Benchmark for Tl2Ni(CN)4 (P21/c)

### Volume
| source | value | notes |
|---|---|---|
| experiment | 18.55 Å³/atom | 293 K, diffraction |
| DFT (r2SCAN) | 18.21 Å³/atom | calculated |